DFT results

We ran r2SCAN meta-GGA on Hg2B12H12 [P2_1/c] and found that its atomic volume is 10.7 Å³ per atom.
We ran r2SCAN meta-GGA on AgAu2 [I41/amd] and found that its atomic volume is 17.4 Å³ per atom.
We ran r2SCAN meta-GGA on In3V4Sc2C3 [C2/c] and found that its atomic volume is 14.7 Å³ per atom.
When C16H14F3NO3 [P-1] is calculated with r2SCAN+rVV10, the atomic volume is 9.2 Å³ per atom.
When Zn2Pd7Ca3 [R-3m] is calculated with r2SCAN meta-GGA, the atomic volume is 18.2 Å³ per atom.
We ran r2SCAN+rVV10 on CsYMnTe3 [Cmcm] and found that its atomic volume is 36.1 Å³ per atom.
When Pt2P [Cmc2_1] is calculated with r2SCAN meta-GGA, the atomic volume is 15.4 Å³ per atom.
When WTe3O12 [P-1] is calculated with r2SCAN meta-GGA, the atomic volume is 11.8 Å³ per atom.
When InSn4S5 [I4/m] is calculated with r2SCAN meta-GGA, the atomic volume is 24.2 Å³ per atom.
We ran r2SCAN meta-GGA on La2Cd2SbPO2 [P4mm] and found that its atomic volume is 21.5 Å³ per atom.
When La6RuAu2 [P21/c] is calculated with r2SCAN meta-GGA, the atomic volume is 32.3 Å³ per atom.
We ran r2SCAN meta-GGA on Li3PaNp3S8 [R-3m] and found that its atomic volume is 23.4 Å³ per atom.
When Bi2La3Se [Immm] is calculated with r2SCAN+rVV10, the atomic volume is 33.6 Å³ per atom.
When FeCsPO4 [P2_1] is calculated with r2SCAN+U, the atomic volume is 16.8 Å³ per atom.
We ran r2SCAN+rVV10 on Zr2SrSe4 [Cmcm] and found that its atomic volume is 24.5 Å³ per atom.
When TcAg6Cl12 [R-3] is calculated with r2SCAN+rVV10, the atomic volume is 22.8 Å³ per atom.
When V2Ni2SrO8 [I4_1cd] is calculated with r2SCAN+U, the atomic volume is 11.9 Å³ per atom. When it is measured, the volume is 11.84 Å³/atom (diffraction).
We ran r2SCAN+rVV10 on C5H5Cl2CuNO [P2_1/c] and found that its atomic volume is 12.0 Å³ per atom.
We ran r2SCAN meta-GGA on Pt4CuZn [P4/mmm] and found that its atomic volume is 14.3 Å³ per atom.
When MnF3 [P2_1/c] is calculated with r2SCAN+U, the atomic volume is 12.6 Å³ per atom. As measured, MnF3 (C2/c) has a volume of 12.55 Å³/atom (diffraction).
We ran r2SCAN+rVV10 on TiCo2Te3 [P2_1/m] and found that its atomic volume is 23.2 Å³ per atom.
When Pt2Cu9Au [P4/mmm] is calculated with r2SCAN meta-GGA, the atomic volume is 12.7 Å³ per atom.
When CeAmSe3 [Cmcm] is calculated with r2SCAN+rVV10, the atomic volume is 27.8 Å³ per atom.
When TiFeF6 [P-1] is calculated with r2SCAN+U, the atomic volume is 13.4 Å³ per atom.
When AlAg4La [Cmmm] is calculated with r2SCAN meta-GGA, the atomic volume is 20.6 Å³ per atom.
When Tl3CeF6 [P21/c] is calculated with r2SCAN+U, the atomic volume is 21.4 Å³ per atom.
We ran r2SCAN+rVV10 on RbGaSbH [P3m1] and found that its atomic volume is 25.7 Å³ per atom.
We ran r2SCAN+rVV10 on CaBaSb [P4/nmm] and found that its atomic volume is 36.9 Å³ per atom.
When SnCs2P2Se6 [P2_1/c] is calculated with r2SCAN+rVV10, the atomic volume is 32.9 Å³ per atom. Experimentally, it has a volume of 32.97 Å³/atom (293 K, diffraction).
We ran r2SCAN meta-GGA on Ga2Mg3Ca [C2/m] and found that its atomic volume is 22.8 Å³ per atom.
We ran r2SCAN meta-GGA on YAsO3 [P2_1/m] and found that its atomic volume is 12.6 Å³ per atom.
When ordered Rb1.5K0.5LiBi [P3m1] is calculated with r2SCAN+rVV10, the atomic volume is 38.2 Å³ per atom.